Computed values

compound  space group  system  functional  result  expt.
orthorhombic InSbS3  Pnma  neutral vacancy on the S sublattice, site 4c at 0.31 0.25 0.21, S-rich  r2SCAN+rVV10  unrelaxed defect formation energy 2.32 eV; ΔM_tot 0.0 μB  -
Au2SnF8  P-1  -  r2SCAN+rVV10  monolayer electron affinity 7.21 eV; monolayer thickness between outermost atomic centers 3.08 Å; interlayer d-spacing of the bulk 4.26 Å; minimum interatomic separation between neighbouring layers 2.74 Å  -
diamond cubic Si  Fd-3m  complex of a substitutional Ge impurity and a substitutional Au impurity  HSE06  association energy (Fermi level at the valence band maximum, positive means attraction) 0.04 eV; association energy (Fermi level in the middle of the gap, positive means attraction) -0.02 eV; association energy (Fermi level at the conduction band minimum, positive means attraction) -0.06 eV; association energy (neutral defects, positive means attraction) -0.02 eV  -
rhombohedral YI3  R-3  (10-17) face, I termination above I and Y, from the bulk band edges  r2SCAN+rVV10  conduction band minimum below the vacuum level 3.53 eV  -
Ga0.733Ru0.267Sb  F-43m  random alloy  r2SCAN+rVV10  enthalpy of mixing 57.2 meV/atom; mixing enthalpy interaction parameter 0.585 eV per shared site; ρ_calc 6.04 g/cc; (V − V_Vegard)/V_Vegard 0.2 %  -
hexagonal Ti2Sn  P63/mmc  (0001) face, half a layer of Ti termination above TiSn  r2SCAN  outward displacement of the outermost Ti atoms relative to the slab centre -0.36 Å  -
Ti3AlC  Cmcm  (021) surface, ending in half a plane of Ti over C  r2SCAN  work function Φ 3.36 eV  -
orthorhombic BiO2  Pnna  (010) face, half a layer of Bi termination above O  r2SCAN  outward displacement of the outermost Bi atoms relative to the slab centre -0.67 Å  -
monoclinic MgBe2S3  Cc  (010) face, MgBeS termination above S  r2SCAN  average surface stress (fxx + fyy)/2 (positive in tension) 0.2 N/m  -
monoclinic Ba2Hf3O8  C2/m  K on the Ba site  r2SCAN with HSE06 band edges  number of unpaired electrons in the +1 charge state 0.00; number of unpaired electrons in the 0 charge state 1; number of unpaired electrons in the -1 charge state 0.00  -
hexagonal SnNbS2  P63/mmc  -  r2SCAN  volume 21.1 Å³ per atom  volume 20.78 Å³/atom (diffraction)
tetragonal MgHg4Se5  I-4m2  (101) face, Hg termination above Se and Mg and, on the other side, Se termination above Hg and Se  r2SCAN+rVV10  averaged surface energy E_surf 0.41 J/m²; mean direction-averaged surface stress (tensile positive) 0.2 N/m  -